DFT results

[PBEsol] stannite-type copper zinc tin selenide, P = 4 GPa: average volume per atom = 21.5 Å^3/atom; vs experimental value: Cu2ZnSnSe4 (I-42m) at ambient pressure: volume 22.93 Å³/atom (diffraction)
[r²SCAN] LaHg2 in P6/mmm, -1% biaxial strain in the (0001) plane (remark: without LO-TO splitting): highest optical phonon frequency at Γ = 121 1/cm
[HSEsol] cubic Ag2O in Pn-3m, at 2 GPa: calculated direct band gap = 1.169 eV; vs experimental value: Ag2O (Pn-3m) at ambient pressure: band gap 1.4 eV
[PBE] SnGeO4 in P21/c, +1% biaxial strain in the (001) plane: a-axis length = 5.596 angstrom, b-axis length = 4.740 angstrom, lattice parameter c = 5.538 angstrom, crystal density = 6.268 g/cc, mean nearest-neighbour distance = 1.937 angstrom, smallest first-neighbour distance of germanium = 1.897 angstrom
[PBEsol] hafnium trisulphide (HfS3), two-dimensional crystal, under an in-plane biaxial strain of +1.6%: calculated direct band gap = 1.106 eV
[r²SCAN] calcium bismuth tantalum oxide (Ca2BiTaO6) in I4/m, No. 87: reciprocal of the direction-averaged inverse hole effective mass = 0.466 m_0
[PBE+U] strontium scandium iron oxide (SrScFeO4) in P212121, No. 19: E_f = -2.83 eV atom⁻¹
[rev-vdW-DF2] GeBiSbTe4 in R3m, +1.2% uniaxial strain along [1-100]: lattice parameter c = 41.14 angstrom, crystal density = 6.780 g/cc, mean nearest-neighbour distance = 3.025 angstrom, smallest first-neighbour distance of bismuth = 3.092 angstrom, first-shell Bi bond distance (max.) = 3.224 angstrom, mean transverse strain ε_trans = -0.382 %
[MACE-MPA-0 (machine-learned potential)] CsCl-type MnHg, biaxial ε_∥ = +3%, (111) plane: strain energy per atom = 15.05 meV/atom, mean biaxial stress (tension positive) = 4.164 GPa
[PET-OMat-S (machine-learned potential)] Co6PdNi in Pm, -3% biaxial strain in the (001) plane: strain energy per atom = 25.74 meV/atom, mean biaxial stress (tension positive) = -12.33 GPa
[PBE] Ga-Ni-Cu compound GaNi2Cu in Fm-3m, No. 225: DOS near E_F (about ±0.2 eV) = 0.585 states/eV per atom, ⟨v_F⟩ = 4.891 10⁵ m/s
[SevenNet-l3i5 (machine-learned potential)] thorium osmium boride (ThOs2B2) in Fddd, No. 70, biaxial ε_∥ = +0.5%, (010) plane (remark: without LO-TO splitting): highest optical phonon frequency at Γ = 793 1/cm
[PBEsol] Ag-Cu-Al compound Ag4Cu3Al in Pmm2, No. 25, under biaxial strain of +3% in the (100) plane, other dimensions fixed: calculated bandgap = 0.00 eV
[PBEsol] Pb6SSe3Te2 in P3m1 (remark: without LO-TO splitting): highest optical phonon frequency at Γ = 195 1/cm
[PBEsol] GeTeO4 in Cmmm: E_f = -1.24 eV atom⁻¹
[PBE] magnesium cadmium zinc sulfide (MgCdZn2S4) in Pm, No. 6: reciprocal of the direction-averaged inverse hole effective mass = 0.503 m_0
[PBE] hafnium tungsten oxide (HfWO5) in Pm, No. 6, biaxial ε_∥ = +2%, (001) plane: strain energy per atom = 9.721 meV/atom, mean biaxial stress (tension positive) = 5.449 GPa
[PBEsol] lanthanum yttriate (LaYO3) in P3m1, No. 156, +1% axial strain in the [11-20] direction: average volume per atom = 14.6 Å^3/atom
[r²SCAN+D3(BJ)] diindium pentatelluride (In2Te5) in I4/m, No. 87 (remark: doubtful: it includes the strain energy of another functional's geometry): E_f = -0.31 eV atom⁻¹; vs experimental value: In2Te5 (phase not stated): formation enthalpy -191.7 kJ/mol
[rev-vdW-DF2] TaMoSe4 in P2/m: E_f = -0.62 eV atom⁻¹
[LDA] barium iron nitride (Ba3FeN3) in P63/m, No. 176, biaxial ε_∥ = -4.5%, (0001) plane: DOS near E_F (about ±0.4 eV) = 0.458 states/eV per atom, largest atomic spin magnetic moment = 1.212 μB
[SevenNet-0+D3(BJ) (machine-learned potential)] ordered Ga0.25Al0.75N in C2/m, No. 12, under biaxial strain of +2% in the (001) plane, other dimensions fixed: strain energy per atom = 12.51 meV/atom, mean biaxial stress (tension positive) = 9.652 GPa
[rigid-ion Morse (force field)] germanium(IV) oxide (GeO2) in C2/c, No. 15: average volume per atom = 14.2 Å^3/atom; vs experimental value: GeO2 (P42/mnm): volume 9.22 Å³/atom (diffraction)
[PET-OMat-S (machine-learned potential)] europium strontium oxide (EuSrO2) in P2/m, No. 10, +2.4% axial strain in the [001] direction: average volume per atom = 17.2 Å^3/atom